1. Be2Ge2P3As (C2), B substituting for Be, 1 in 8: r2SCAN cell length a 11.60 Å, lattice parameter b 5.239 Å, unit cell dimension c 5.242 Å, ⟨dNN⟩ (dopant site, 4-fold coordination) 2.039 Å, relative change in volume per atom -1.583 %
2. IrPtTe6 (R-3): r2SCAN cell length a 6.606 Å, unit cell dimension c 16.29 Å, density ρ 9.330 g cm⁻³, average nearest-neighbor distance 2.665 Å, minimum interatomic distance 2.659 Å
3. Ga3Al4P7 (Imm2), Zn substituting for Al (site 1 of 2), 1 in 8: r2SCAN cell length a 3.855 Å, lattice parameter b 27.11 Å, unit cell dimension c 5.460 Å, ⟨dNN⟩ (dopant site, 4-fold coordination) 2.365 Å, relative change in volume per atom -0.247 %
4. enargite-type Cu₃SbS₄: PBEsol cell length a 7.513 Å, lattice parameter b 6.490 Å, unit cell dimension c 6.221 Å, density ρ 4.825 g cm⁻³, average nearest-neighbor distance 2.282 Å, mean nearest-neighbour (NN) distance of copper for a coordination number of 4 2.266 Å; vs experimental value: Cu3SbS4 (famatinite, I-42m): density 4.52 g/cm³ (given as specific gravity)
5. RuAl6 (Cmcm): r2SCAN cell length a 7.456 Å, lattice parameter b 6.509 Å, unit cell dimension c 8.955 Å; vs experimental value: a = 7.485, b = 6.557, c = 8.971 Å (295 K, powder X-ray diffraction, on the paper's own axes)
6. InSnSb (R3m), Cd substituting for In (site 1 of 2), 1 in 8: r2SCAN cell length a 4.279 Å, unit cell dimension c 33.77 Å, ⟨dNN⟩ (dopant site, 6-fold coordination) 3.164 Å, relative change in volume per atom -0.287 %
7. orthorhombic Mg₂SiO₄ (magnesium orthosilicate) (Cmc2₁, no. 36), Co_Si defect, 1 of 10 replaced: HSE06 cell length a 2.765 Å, lattice parameter b 9.379 Å, unit cell dimension c 9.375 Å, ⟨dNN⟩ (dopant site, 6-fold coordination) 1.880 Å, relative change in volume per atom 0.456 %
8. Nb₃Br₈ (triniobium octabromide), 2D form: r2SCAN cell length a 7.127 Å, thickness between the outermost atoms 3.751 Å